Calculated properties

formula; symmetry; case; method; remark; result; expt.
Cu3Au-type PdCu3; -; -; HSE03; -; theoretical E_g 0.00 eV; PdCu3 (Fm-3m): band gap 0 eV (a metal, no gap)
ScMn5; F-43m, no. 216; -; HSE06 hybrid DFT; not the ground state; total magnetic moment per atom 3.34 μB per atom; -
InGaBP3; P6_3mc, no. 186; -; r2SCAN+rVV10; -; theoretical E_g 0.17 eV; -
NbAgCo3Ni; R3m, no. 160; (0001) biaxial strain, ε = +0.75%; CHGNet 0.3.0 (machine-learned potential); -; frequency of the lowest Γ-point optical mode (negative values denote imaginary frequencies) -71.16 cm-1; -
rhombohedral LiNbO3; R3c, no. 161; -; HSE06 hybrid DFT; -; "theoretical min. direct gap 5.156 eV; energy relative to the P4mm phase -62.85 meV per atom"; smallest direct gap 3.8 eV (single crystal, optical absorption)
Nb4AsP3; C2, no. 5; (001) biaxial strain, ε = -1.5%; PET-OMat-S (machine-learned potential); -; atomic volume 16.2 A^3/atom; -
CrFePt2; I-4m2, no. 119; -; HSE06 hybrid DFT; -; frequency of the lowest Γ-point optical mode (negative values denote imaginary frequencies) 124.2 cm-1; -
Y2CN2O2; P63/mmc; -; r2SCAN meta-GGA; -; "cell parameter a 3.707 Å; lattice constant c 16.37 Å; crystallographic density D_x 4.259 g/cm^3; mean nearest-neighbour distance 1.797 Å; shortest O–neighbor distance in the first coordination shell 2.225 Å; largest O–ligand distance in the first coordination shell 2.296 Å"; -
Zr3S2Se4; P3m1, no. 156; -; MACE-MPA-0+D3(BJ) (machine-learned potential); -; "Hill-averaged shear modulus G_H 22.65 GPa; aggregate Young's modulus Y (VRH) 55.85 GPa; elastic modulus C11 119.7 GPa; elastic modulus C12 20.22 GPa; elastic modulus C13 7.98 GPa; elastic modulus C33 42.77 GPa"; -
RhPtZnSn; Pmmm; -; r2SCAN+D3(BJ)-ATM; doubtful; ⟨v_F⟩ 9.182 10⁵ m/s; -
LaAuZn2In; F222, no. 22; -; r2SCAN meta-GGA; -; density of states N(E) averaged over approximately E_F ± 0.4 eV 0.592 states/eV per atom; -
HfCuGeSi; P4/nmm, no. 129; -; HSE06 hybrid DFT; -; frequency of the lowest Γ-point optical mode (negative values denote imaginary frequencies) 100.8 cm-1; -
VSe4; P4/mcc, no. 124; -; LDA+SOC; -; density of states N(E) averaged over approximately E_F ± 0.2 eV 0.336 states/eV per atom; -
TiS3; Cmcm; +0.75% biaxial strain in the (010) plane; PBEsol+DMFT; -; theoretical E_g 0.32 eV; TiS3 (P21/m): optical gap 1.07 eV (at an unstated temperature, from the photocurrent's spectrum, on interconnected ribbons)
Sn2Ge9Pb; P3m1, no. 156; -; r2SCAN+SOC; -; atomic volume 26.3 A^3/atom; -
LaRhF6; R-3, no. 148; fixed YRhF6 cell; r2SCAN meta-GGA; -; theoretical min. direct gap 2.727 eV; -